We ran r2SCAN meta-GGA on monoclinic Cd₅BeS₃Te₃ in Cm and found that its conduction-band effective mass is 0.15 m0.
We ran r2SCAN meta-GGA on tetragonal trinickel boride in I4̄2m and found that its electronic density of states near the Fermi level (within about 0.4 eV) is 0.796 states/eV per atom.
When monoclinic SnVPt₂Se₈ in P2/m is calculated with rVV10, the net magnetic moment μ is 0.11 μB/atom.
We ran GW (G₀W₀@r²SCAN) on orthorhombic Nb₂MoO₈ in Cmm2 (pressurized to 5 GPa) and found that its calculated min. direct gap is 2.909 eV.
When orthorhombic ZrTa₂Ti₃Sn₃ in Amm2 is calculated with r2SCAN meta-GGA, the K_0 is 139 GPa.
When orthorhombic WCo₅ in Cmmm (biaxially strained by +2.4% in the (001) plane, cell otherwise fixed) is calculated with DFT (PBEsol), the mean nearest-neighbour distance is 2.483 Å, the min. Co–1NN distance is 2.461 Å and the maximum first-shell bond length around cobalt is 2.576 Å.
We ran TM on L12 Fe₃Ge and found that its volume per atom is 11.7 Å^3/atom. In experiments on Fe3Ge (P63/mmc), the volume is 12.21 Å³/atom (diffraction).
When cubic Ru₂NiAl in Fm3̄m is calculated with PET-OMat-S (machine-learned potential), the K_0 is 209 GPa.